Computed values

Within HSE, Hf2PbGeO8 (Cmm2, no. 35) (on the lattice of Hf2SnGeO8) is found to have a calculated direct band gap of 3.318 eV.
As measured, NiHf (Cmcm) has a formation enthalpy of -96.6 kJ/mol (298 K, direct synthesis calorimetry). NiHf (P21/m, no. 11) was studied in AM05, where its E_form equals -0.51 eV per atom.
ZrVP (I4/mmm, no. 139) was studied in PBEsol+DMFT, where its largest screened d-shell local moment in the paramagnetic phase equals 0.174 μ_B, its max. instantaneous d moment equals 1.793 μ_B and its effective mass enhancement equals 1.162.
Within PBEsol+SOC, VGeO4 (I-4, no. 82) (-1% uniaxial strain along [001]) is found to have a net magnetization of 0.17 μB/atom.